DFT results

formula & symmetry & case & theory & volume [A^3/atom] & observed \\
\hline
orthorhombic Y$_{2}$FeC & Immm, orthorhombic & treated as non-magnetic & r²SCAN-L & 20.6 & - \\
CaHfNb2O8 & I-4m2 & - & MACE-MPA-0 (machine-learned potential) & 14.2 & - \\
triclinic Ti$_{2}$PdS$_{6}$ & P$\bar{1}$, triclinic & - & HSE06+D3 & 19.2 & - \\
monoclinic ditantalum pentoxide & C2/m, monoclinic & under uniaxial strain of -2.4% in the [100] direction & PBEsol & 17.5 & unstrained Ta2O5 (Pmmm): volume = 12.73 Å³/atom (diffraction) \\
orthorhombic ordered Cd$_{0.25}$Zn$_{0.75}$Se$_{0.75}$Te$_{0.25}$ & Imm2, orthorhombic & - & Stillinger-Weber (force field) & 25.4 & - \\
Ge3AsO4F3 & R3 & - & r2SCAN & 16.9 & - \\
vacancy-ordered double perovskite rubidium hexachlorostannate(IV) & - & - & PBEsol & 28.4 & volume = 28.94 Å³/atom (diffraction) \\
In2Cu2Sn3 & I4/mmm & - & r2SCAN & 21.7 & - \\